DFT results

Crystal, Space group, Theory, Remark, Result, measured
alpha-MnMoO4, C2/m, revPBE+D3, D3 may have made this false, Mn spin moment 3.94 μB, -
Heusler Ru2MnSi, Fm-3m, r²SCAN+D4, -, Mn spin moment 3.27 μB, -
jacobsite (manganous ferrite), -, r2SCAN, -, Mn spin moment 3.68 μB; Fe spin moment 3.86 μB, "ordered moment 4.6 μB (spinel, for Mn, 4.2 K, tetrahedral A-site average, about 81% Mn, rest Fe, neutron diffraction), ordered moment 4.6 μB (spinel, powder, for Fe, 4.2 K, mean over octahedral B site, mostly Fe, some Mn, neutron diffraction)"
holmium manganite (HoMnO₃), "P6₃cm, No. 185", HSE06, 4f moments left out, Mn spin moment 3.24 μB, "ordered moment 3.5 μB (hexagonal YMnO3 type, for Mn, neutron diffraction)"
manganese distannide (MnSn₂), "I4/mcm, No. 140", r2SCAN, -, Mn spin moment 3.71 μB, "ordered moment 2.3 μB (tetragonal, for Mn, neutron diffraction)"
braunite (Mn₇SiO₁₂), -, PBE+D3, D3 may have made this false, Mn spin moment 3.90 μB, -
lithiophilite (lithium manganese(II) phosphate), -, HSE06, -, Mn spin moment 4.25 μB, "ordered moment 5.2 μB (olivine, for Mn, neutron diffraction)"
manganese selenophosphate (MnPSe₃), "R3̄, No. 148", BLYP, it relaxed far from the starting structure, Mn spin moment 4.26 μB, "ordered moment 4.74 μB (for Mn, 4.2 K, neutron powder diffraction)"
intermetallic MnPd, "Pm3̄m, No. 221", MS2, -, Mn spin moment 3.96 μB, "MnPd (P4/mmm): ordered moment 4.4 μB (for Mn, neutron diffraction)"
Heusler InMnCu₂, -, RPBE, -, Mn spin moment 3.78 μB, -
pyrite-type manganese ditelluride, -, PBE+U, -, Mn spin moment 4.57 μB, "ordered moment 5 μB (cubic, for Mn, 4.2 K)"
barium manganese arsenide (BaMn₂As₂), "I4/mmm, No. 139", revPBE+D3, -, Mn spin moment 3.29 μB, "ordered moment 3.88 μB (tetragonal ThCr2Si2-type, for Mn, 10 K, neutron powder diffraction)"